Simulation summary

We ran r2SCAN meta-GGA on tetragonal intermetallic Au2AgIn (P4/mmm) and found that its cell volume per atom is 18.8 Å³ per atom.
We ran EAM (force field) on orthorhombic intermetallic Ta7Mo (Cmmm) and found that its cell volume per atom is 17.7 Å³ per atom.
When rhombohedral copper platinum fluoride CuPtF6 (R-3) is calculated with PET-OMat-S (machine-learned potential), the cell volume per atom is 12.8 Å³ per atom. Experimentally, CuPtF6 (P-1) has a volume of 12.28 Å³/atom (diffraction).
We ran BEEF-vdW on triclinic Cd5STeSe3 (P1) and found that its cell volume per atom is 30.9 Å³ per atom.
When Cu2InGaS4 (I-4) is calculated with GGA-PBEsol, the cell volume per atom is 19.5 Å³ per atom.
When tetragonal BaAl4GeSi2 (P4/mmm) is calculated with r2SCAN meta-GGA, the cell volume per atom is 21.6 Å³ per atom.
When monoclinic titanium tantalum niobium carbide Ti2TaNbC4 (P2/m) is calculated with optB86b-vdW, the cell volume per atom is 10.7 Å³ per atom.
When rhombohedral vanadium indium oxide VInO3 (R-3) is calculated with GGA-PBEsol, the cell volume per atom is 11.3 Å³ per atom.